## BaSrZrSnO6 (Pmmm)
DFT (PBEsol) results
remark: doubtful: the cell and its end members may not have kept one structure
mixing enthalpy with respect to P4/mmm Ba2ZrSnO6 and P4/mmm Sr2ZrSnO6: 0.947 meV/atom

## rock-salt TiN (Fm-3m), neutral N vacancy, 32-atom cell, N-rich
DFT (r2SCAN) results
remark: doubtful: it includes the strain energy of another functional's geometry
formation energy: 3.17 eV

## LiCo2S2O2 (Cm), P_O (site 2 of 3), P doping level: 25%
PW91 results
density of states within about 0.4 eV of the Fermi energy: 0.582 states/eV per atom
spin polarization ratio near the Fermi energy: -8.23 %
M_tot per cell: 0.842 μ_B
largest atomic spin magnetic moment: 0.311 μ_B

## FeNiPt2 (P4/mmm)
BLYP results
remark: doubtful: it includes the strain energy of another functional's geometry
mixing enthalpy with respect to Pm-3m FeNi3 and Pm-3m FePt3: -50.59 meV/atom

## In3Se2S (Cm), 2D form, 1L
r2SCAN+D3(BJ) results
ΔH_f: -0.63 eV per atom

## ordered Mg0.1Cd0.1Zn0.8Se (Pm)
DFT (LDA) results
remark: doubtful: it includes the strain energy of another functional's geometry
ΔH_f: -0.69 eV per atom

## Zn6Te2S3Se (Pmm2)
PET-OMAD-S (machine-learned potential) results
G_VRH: 27.38 GPa
VRH-averaged elastic modulus E: 71.72 GPa
frequency of the highest optical mode at Γ in the computed cell: 301.9 1/cm
mixing enthalpy with respect to P-4m2 Zn6S5Se and P-4m2 Zn6Te5Se: 38.28 meV/atom

## ordered Rb0.5K0.5AlF4 (Cmmm)
RPBE results
remark: doubtful: it includes the strain energy of another functional's geometry
mixing enthalpy with respect to P4/mbm KAlF4 and P4/mbm RbAlF4: 1.084 meV/atom

## Mg2HgZnO4 (Pmmm), Sb substituting for Mg (site 1 of 2), under +1% of biaxial strain in the (100) plane, 12.5% Sb
DFT (PBEsol) results
lattice constant a: 4.553 Å
b lattice parameter: 4.504 Å
unit-cell parameter c: 4.522 Å
doped-site bond distance d_avg, averaged over the 6 nearest neighbours: 2.368 Å
per-atom volume change ΔV/V_0: 2.965 %

## Mg3Lu (Pm-3m), (111) surface, 10.4 Å film
DFT (LDA) results
E_vac − E_F: 3.74 eV

## CdZnSe2 (R3m), (11-20) surface, 6.2 Å film
PBEsol+D3(BJ) results
ionisation energy: 5.57 eV

## strontium plumbate (SrPbO3) (Imma)
LAK results
ΔH_f: -1.99 eV per atom
experimental value: SrPbO3 (Pnma): formation enthalpy -949.4 kJ/mol, or -1.968 eV/atom (powder, 298.15 K, isoperibol solution calorimetry in 6M HCl)